Calculated properties

## Mo2SSe3 in P-3m1, neutral S interstitial, 36-atom cell, from the pure elements
LDA results
remark: doubtful: it includes the strain energy of another functional's geometry
formation energy: 1.18 eV

## hexagonal IrMn₃ in P6₃/mmc, (0001) face, 4.0 Å film
PBEsol results
remark: doubtful
surface energy: 2.94 J/m²

## Cu3VSe2S2 in Cmm2
PET-OMat-S (machine-learned potential) results
formation energy: -0.56 eV per atom

## rock-salt LiCl in Fm-3m, (110) surface, 20.0 Å film
HSE06@PBE results
ionization potential: 7.78 eV

## rhombohedral SnPbSSe in R3m
PBE results
lattice constant a: 4.258 Å
lattice constant c: 20.99 Å
density: 6.604 g/cm³
mean distance to the nearest neighbour: 2.945 Å
shortest distance between two atoms: 2.933 Å

## In2GaAs3 in I-4m2, neutral Ga vacancy, 30-atom cell, from the pure elements
MACE-MPA-0 (machine-learned potential) results
formation energy: 1.99 eV

## orthorhombic SrCsBr₃ in Pnma, (100) face, 4.2 Å film
HSE06@PBE results
ionization potential: 6.97 eV

## scheelite-type WBaO₄ in I4₁/a
r2SCAN results
bulk modulus: 63 GPa
expt.: bulk modulus 57 GPa

## trigonal NbTaCN in P3m1
PET-OMAD-S (machine-learned potential) results
lowest optical phonon at the zone centre (negative if imaginary): 154.0 cm⁻¹

## B19 PtTi in Pmma, (100) face, 4.6 Å film
PBE results
work function: 4.47 eV

## high quartz (SiO₂)
MACE-MPA-0 (machine-learned potential) results
volume: 14.0 Å³ per atom
expt.: volume 13.23 Å³/atom (diffraction)

## Ga2AlAs3 in Cmc21, (010) surface, 10.4 Å film
r2SCAN results
computed band gap: 1.51 eV

## 2H-GaAs, (101̄0) face, 10.5 Å film
PBE results
mean distance to the nearest neighbour: 2.451 Å
distance between the film's outermost nuclei: 8.719 Å
shortest distance between two atoms: 2.391 Å

## trigonal ZrHf₂CN₂ in P3̄m1, (101̄0) face, 8.4 Å film
optB88-vdW results
density of states within about 0.2 eV of the Fermi level: 0.327 states/eV per atom

## monoclinic Zn₄S₂SeTe in Cm
PET-MAD-S 1.6+D3(BJ) (machine-learned potential) results
bulk modulus: 66 GPa

## Al5Sb3As2 in Imm2
HSE06@PBE results
computed band gap: 1.55 eV

## monoclinic In₂TeSe in Cm
rev-vdW-DF2 results
volume: 33.1 Å³ per atom

## delafossite GaCuO₂, (112̄0) face, 8.9 Å film
CHGNet 0.3.0 (machine-learned potential) results
surface energy: 0.59 J/m²

## orthorhombic TiHfGe₂ in Amm2, (010) face, 3.8 Å film
PBE results
density of states within about 0.2 eV of the Fermi level: 1.204 states/eV per atom

## monoclinic Al₄GaP₄As in Cm, (010) face, 3.9 Å film
HSE06@PBE results
computed smallest direct gap: 3.003 eV

## hexagonal TiRbPBr₂ in P6̄m2, (112̄0) face, 8.4 Å film
PBEsol results
electron affinity: 4.19 eV

## orthorhombic ReMoW₂S₈ in Pmm2
LDA results
density of states within about 0.4 eV of the Fermi level: 0.256 states/eV per atom

## triclinic Ge₃Si₇ in P1, neutral vacant Si site (site 2 of 7), 30-atom cell
GFN1-xTB (tight binding) results
computed gap between filled and empty levels: 0.000 eV

## orthorhombic InScYN₃ in Imm2
PBE results
elastic Debye temperature: 552.4 K